Simulation summary

Zr3Ge [I-4] | DFT-r2SCAN | G: 58 GPa | Young's modulus: 148 GPa
orthorhombic Sr2Ba2GeTe2 [Fdd2], neutral Te vacancy, Te-rich regime | r²SCAN+rVV10 | E_f: 4.48 eV
triclinic AlVP4O14 [P-1] | DFT-HSE06 | calculated bandgap: 2.47 eV
orthorhombic mercury beryllium telluride (HgBe2Te3) [Cmc21] | r²SCAN+rVV10 | calculated bandgap: 1.56 eV
triclinic lithium hexafluorobismuthate (LiBiF6) [P-1] | HSE06+D3 | calculated electronic band gap E_g with SOC included: 4.12 eV | density ρ: 5.35 g/cm^3 | energy relative to competing phases: 46 meV per atom
(110)-oriented chalcopyrite Ga0.5Al0.5N surface | r²SCAN+rVV10 | surface formation energy: 2.50 J m-2
Li6AlTa24Se49 [Cm] | r²SCAN+D4 (remark: the magnetic order is undecided) | site magnetic moment (max.): 0.22 μ_B | saturation magnetisation μ_0M_s: 0.01 T | absolute spin polarisation at the Fermi level: 28 % | E(lowest non-FM order) − E(FM): 0.0 meV per magnetic atom
tetragonal potassium tungsten oxide (K3WO5) [P4/nmm] | r²SCAN+U | site magnetic moment (max.): 0.92 μ_B | saturation magnetisation μ_0M_s: 0.00 T | E(lowest non-FM order) − E(FM): -3 meV per magnetic atom
(102)-oriented monoclinic In2Tl2AuPt3BaK surface [Pm] | DFT-PBEsol | surface formation energy: 0.65 J m-2
tetragonal titanium niobium sulfide (TiNb4S4) [I4/m], (110)-oriented surface | DFT-r2SCAN | surface formation energy: 0.92 J m-2
(0001)-oriented trigonal Zr2CSb2 surface [P-3m1] | DFT-r2SCAN | surface formation energy: 0.06 J m-2
triclinic Cu3Gd12BaO23F [P1] | DFT-HSE06 (remark: the magnetic order is undecided) | site magnetic moment (max.): 6.87 μ_B | saturation magnetisation μ_0M_s: 0.00 T | E(lowest non-FM order) − E(FM): -2 meV per magnetic atom
trigonal rubidium aluminum tin arsenide (RbAl3SnAs4) [P3m1] | r²SCAN+rVV10 | enthalpy of formation: -0.54 eV/atom
orthorhombic ordered In0.75Al0.25As [Amm2] | the study of doping limits (r²SCAN, against HSE06's band edges) | p-type Fermi level limit above E_v: -0.41 eV | n-type Fermi-level limit below E_C: -0.85 eV
trigonal GdMnHf16C9N36 [P3] | DFT-r2SCAN (remark: the magnetic order is undecided) | net magnetic moment μ: 0.08 Bohr magnetons per atom
hexagonal hafnium titanium tungsten carbide (HfTi2WC4) [P63/mmc] | DFT-r2SCAN | enthalpy of formation: -0.79 eV/atom
triclinic SrPdS2O6 [P-1] | DFT-HSE06 | calculated smallest valence-to-conduction band separation at the same k-point: 4.03 eV
Sc2Hf2ZrSi3 [P4/mbm] | DFT-r2SCAN (remark: the magnetic order is undecided) | net magnetic moment μ: 0.29 Bohr magnetons per atom
(010)-oriented monoclinic HgAg2GeTe3Se surface [Cm] | RPBE (remark: relaxed again to an a axis 7% longer than its try's) | DFT (RPBE) adsorption energy for C*: 4.44 eV
PtAl7F24 [C2/m] | r²SCAN0 (remark: the magnetic order is undecided) | net magnetic moment μ: 0.03 Bohr magnetons per atom
(310)-oriented orthorhombic ordered Ba0.5Sr0.5I2 surface [P212121] | r²SCAN+rVV10 | surface formation energy: 0.31 J m-2
Ni3TeO6-type ScMn2SbO6 | r²SCAN+U | atomic volume: 11.6 Å³/atom
orthorhombic rubidium magnesium antimonide (RbMgSb) [Cmcm] | DFT-HSE06 | calculated smallest valence-to-conduction band separation at the same k-point: 1.57 eV | calculated electronic band gap E_g with SOC included: 1.40 eV
Cd(OH)F [P212121] | HSE06+D3 | calculated bandgap: 3.83 eV
2H delafossite copper aluminum oxide | the study of doping limits (r²SCAN, against HSE06's band edges) | n-type Fermi-level limit below E_C: 1.27 eV | p-type Fermi level limit above E_v: -1.50 eV
hexagonal cesium molybdenum telluride (CsMo3Te3) [P63/m] | r²SCAN+rVV10 | net magnetic moment μ: 0.00 Bohr magnetons per atom
orthorhombic magnesium bismuthate (Bi2MgO6) [Pnma] | DFT-HSE06 | calculated bandgap: 1.77 eV [experiment: Bi2MgO6 (trirutile, P42/mnm): band gap 1.66 eV (powder, UV-Vis diffuse reflectance)]
(100)-oriented cubic Bi4Ca12K3Se3I3Br6 surface [Pm-3n] | DFT-r2SCAN | surface formation energy: 0.30 J m-2
rhombohedral K-La-Zn compound K2La2Zn13 [R-3m] | r²SCAN+rVV10 | net magnetic moment μ: 0.00 Bohr magnetons per atom
(101)-oriented orthorhombic Sr-Ni-Pd-Zn compound Sr5NiPd2Zn2 surface [Pnma], spin-restricted | DFT-r2SCAN | work function φ: 2.31 eV
orthorhombic Ni-Ag-Au compound NiAg6Au17 [Immm] | DFT-r2SCAN | net magnetic moment μ: 0.01 Bohr magnetons per atom
trigonal magnesium tin telluride (Mg2Sn7Te10) [P-3m1] | DFT-r2SCAN | atomic volume: 33.2 Å³/atom